Simulation summary

C18H10Cl2 (P-1) was studied in r²SCAN+D3(BJ) (remark: doubtful: two programs disagree under rVV10), where its lattice parameter a equals 3.771 Å. As measured, it has a = 3.861, b = 8.664, c = 19.686 Å (single crystal, 293 K, single-crystal X-ray diffraction, on the paper's own axes).
Within DFT (r2SCAN), SrIr2O6 (P-31m) (+1.5% uniaxial strain along [0001]) is found to have a lattice parameter a of 5.292 Å, a c of 5.278 Å, a calculated density of 7.370 g/cm³, a nearest-neighbor distance averaged over all atoms of 2.031 Å, a minimum distance from O to its nearest neighbors of 1.967 Å and a distance from O to its farthest first-shell neighbor of 1.967 Å.
W2ReS4Se2 (Cm, #8) (under 2 GPa) was studied in r²SCAN+D3(BJ), where its lattice parameter a equals 12.43 Å, its b equals 3.195 Å, its c equals 9.580 Å, its calculated density equals 8.608 g/cm³, its nearest-neighbor distance averaged over all atoms equals 2.416 Å and its minimum distance from S to its nearest neighbors equals 2.373 Å.
Sc2S2Te (Immm, #71) was studied in hybrid DFT (HSE06), where its lattice parameter a equals 3.906 Å, its b equals 5.091 Å, its c equals 12.63 Å, its calculated density equals 3.723 g/cm³, its nearest-neighbor distance averaged over all atoms equals 2.636 Å and its minimum distance from Te to its nearest neighbors equals 2.902 Å.
Au4Cu3 (I4/mmm, #139) was studied in DFT (PBEsol), where its lattice parameter a equals 2.922 Å, its c equals 23.94 Å, its calculated density equals 15.90 g/cm³ and its nearest-neighbor distance averaged over all atoms equals 2.587 Å.
Within DFT (r2SCAN), TiPd2Ag4 (C2/m) (at 5 GPa) is found to have a lattice parameter a of 9.371 Å, a b of 3.729 Å, a c of 6.354 Å, a calculated density of 10.42 g/cm³, a nearest-neighbor distance averaged over all atoms of 2.696 Å and a minimum distance from Ti to its nearest neighbors of 2.646 Å.
Within DFT (r2SCAN), ordered GaTe0.5S0.5 (P4/mmm, #123) (under 1 GPa) is found to have a lattice parameter a of 3.925 Å, a c of 5.561 Å, a calculated density of 5.799 g/cm³, a nearest-neighbor distance averaged over all atoms of 2.775 Å, a minimum distance from S to its nearest neighbors of 2.775 Å and a distance from S to its farthest first-shell neighbor of 2.780 Å.
Within HSE06+D3, bcc Ar (under 6 GPa) is found to have a lattice parameter a of 3.705 Å, a calculated density of 2.608 g/cm³, a nearest-neighbor distance averaged over all atoms of 3.209 Å, a minimum distance from Ar to its nearest neighbors of 3.209 Å, a distance from Ar to its farthest first-shell neighbor of 3.209 Å and a dilatation ΔV/V of -40.61 %. In the lab, Ar (fcc, Fm-3m) at ambient pressure shows a density of 1.771 g/cm³ (0 K).